First-principles data

1. ordered W<sub>0.5</sub>Mo<sub>0.5</sub>S<sub>2</sub> in R3m, neutral antisite W on the Mo sublattice, 24-atom cell, from the pure elements: PBE (remark: doubtful: it includes the strain energy of another functional's geometry) ΔE<sub>f</sub> 0.13 eV
2. half-Heusler ScNiSb in F-43m: PBEsol calculated bandgap 0.28 eV; vs experiment: band gap = 0.38 eV (Arrhenius fit of resistivity)
3. Hf<sub>4</sub>S<sub>12</sub>TiZr, 2D form: HSE06 (remark: doubtful: it includes the strain energy of another functional's geometry) alloy formation energy referenced to the corresponding ZrHf<sub>2</sub>S<sub>6</sub> and TiHf<sub>2</sub>S<sub>6</sub> sheets 2.465 meV per atom
4. AgCu<sub>2</sub>Ni<sub>3</sub>Sn<sub>2</sub> in Cmmm, Cu-site Zn (next to 8 Ni and 4 Sn), 25% Zn: r²SCAN electronic DOS in a window of about ±0.4 eV centered on the Fermi energy 0.396 states/eV per atom
5. Fe<sub>2</sub>O<sub>5</sub>Sr<sub>3</sub> in Immm: SevenNet-0 (machine-learned potential) cell volume per atom 15.1 Å³/atom
6. NiPtV in Imm2, (110) face, 6.5 Å film: PBE surface energy γ 1.97 J/m²
7. ordered ZrS<sub>0.5</sub>SeTe<sub>0.5</sub>, 2D form: r²SCAN lattice constant a 3.837 angstrom, b-axis lattice constant 6.638 angstrom, average nearest-neighbour interatomic distance 2.663 angstrom, z<sub>max</sub> − z<sub>min</sub> of the atomic positions 3.385 angstrom, mean interatomic distance between zirconium and its 6 nearest neighbouring atoms 2.721 angstrom
8. LaO<sub>2</sub>Rb in R-3m, (11-20) face, 5.6 Å film: HSE06@PBE VBM depth below vacuum 3.85 eV
9. NbSi<sub>4</sub>Ti in F222, (110) face, 4.1 Å film: PBEsol surface energy γ 2.17 J/m²
10. ordered Cd<sub>0.5</sub>Zn<sub>0.5</sub>O in R3m, (11-20) face, 8.3 Å film: PBEsol E<sub>vac</sub> − E<sub>CBM</sub> 4.87 eV
11. Co3B in Pnma: SevenNet-l3i5 (machine-learned potential) cell volume per atom 9.4 Å³/atom; vs experiment: volume = 9.54 Å³/atom (diffraction)
12. ordered CdSe<sub>0.75</sub>Te<sub>0.25</sub> in Pmm2, Cd-site Al (next to 4 Se), 25% Al: r2SCAN+D3(BJ) (remark: doubtful) total spin magnetic moment of the cell 0.304 μ_B, largest local magnetic moment (spin contribution) 0.082 μ_B
13. ordered GeS<sub>0.25</sub>Te<sub>0.5</sub>Se<sub>0.25</sub> in Pm: rVV10 ρ 5.056 g/cm^3, average nearest-neighbour interatomic distance 2.611 angstrom, lattice constant a 4.609 angstrom, b-axis lattice constant 4.056 angstrom, lattice constant c 11.54 angstrom, conventional unit-cell parameter β 90.75 degrees
14. BaAl4 in I4/mmm, (100) surface, 11.3 Å film: PBEsol+D3(BJ) calculated bandgap 0.00 eV
15. ordered Ga<sub>0.2</sub>Al<sub>0.8</sub>Sb in Imm2: PBEsol lattice constant a 4.360 angstrom, b-axis lattice constant 21.77 angstrom, lattice constant c 6.151 angstrom, ρ 4.473 g/cm^3, average nearest-neighbour interatomic distance 2.662 angstrom, shortest interatomic distance 2.651 angstrom
16. ordered Ta<sub>0.75</sub>Nb<sub>0.25</sub>NO in Cm: SCAN (remark: doubtful: it includes the strain energy of another functional's geometry) E<sub>f</sub> -2.04 eV atom⁻¹
17. CGeSi<sub>3</sub> in Cm, (010) face, 5.3 Å film: PBE (remark: doubtful: it includes the strain energy of another functional's geometry) surface energy γ 1.31 J/m²
18. Janus PtSSe, 2D form, 2 layers: PBE+D3(BJ) (remark: doubtful) E<sub>vac</sub> − E<sub>CBM</sub> 4.28 eV
19. Cl<sub>3</sub>Ga<sub>4</sub>N<sub>3</sub> in Cm: HSE06@PBE calculated bandgap 3.15 eV
20. chromic fluoride in R-3c, (10-10) face, 4.3 Å film: PBEsol average nearest-neighbour interatomic distance 1.853 angstrom, height difference between the highest and lowest nuclei in the film 3.970 angstrom, shortest interatomic distance 1.741 angstrom
21. CSi<sub>3</sub> in P3m1, (11-20) face, 6.8 Å film: PW91 VBM depth below vacuum 4.80 eV
22. HfSnO4 in Cmmm, (100) surface, 13.4 Å film: r²SCAN average nearest-neighbour interatomic distance 2.020 angstrom, height difference between the highest and lowest nuclei in the film 12.91 angstrom, shortest interatomic distance 1.953 angstrom
23. alpha-caesium lead triiodide: r²SCAN cell volume per atom 50.9 Å³/atom; vs experiment: CsPbI3 (Pnma): volume = 47.46 Å³/atom (295 K, diffraction)
24. Cd<sub>4</sub>MgO<sub>6</sub>Zn in C2: SevenNet-0+D3(BJ) (machine-learned potential) E<sub>f</sub> -1.38 eV atom⁻¹
25. NaH in Fm-3m: r²SCAN lattice constant a 4.782 angstrom, ρ 1.457 g/cm^3, average nearest-neighbour interatomic distance 2.391 angstrom, shortest interatomic distance 2.391 angstrom; vs experiment: a = 4.883 Å (cubic rock salt, 300 K, synchrotron powder X-ray diffraction), density = 1.36 g/cm³ (rock salt, X-ray density)
26. ScV4N5 in P4/mmm, neutral V vacancy, 30-atom cell: LDA electronic DOS in a window of about ±0.4 eV centered on the Fermi energy 0.558 states/eV per atom, total spin magnetic moment of the cell 0.005 μ_B, largest local magnetic moment (spin contribution) 0.002 μ_B
27. D019 MgCd3 in P63/mmc, (0001) surface, 7.6 Å film: r²SCAN (remark: doubtful) electronic DOS in a window of about ±0.2 eV centered on the Fermi energy 0.358 states/eV per atom
28. MoNi<sub>4</sub> in I4/m, (110) face, 4.1 Å film: PBE average nearest-neighbour interatomic distance 2.463 angstrom, height difference between the highest and lowest nuclei in the film 3.081 angstrom, shortest interatomic distance 2.459 angstrom
29. K3P in P63/mmc, (0001) surface, 15.2 Å film: PBE0@PBE E<sub>vac</sub> − E<sub>CBM</sub> 1.53 eV
30. LiLa2FeO6 in R-3, Mn substituting for Fe, 1 in 4: PBEsol total spin magnetic moment of the cell 11 μ_B, largest local magnetic moment (spin contribution) 2.189 μ_B
31. GeO<sub>6</sub>Si<sub>2</sub> in C222: PBEsol (remark: doubtful) m<sub>h</sub>* (harmonic average over directions) 2.960 m₀
32. ordered Ga<sub>0.2</sub>Al<sub>0.8</sub>P in R3m, (11-20) face, 3.9 Å film: PET-OMAD-S (machine-learned potential) surface energy γ 0.83 J/m²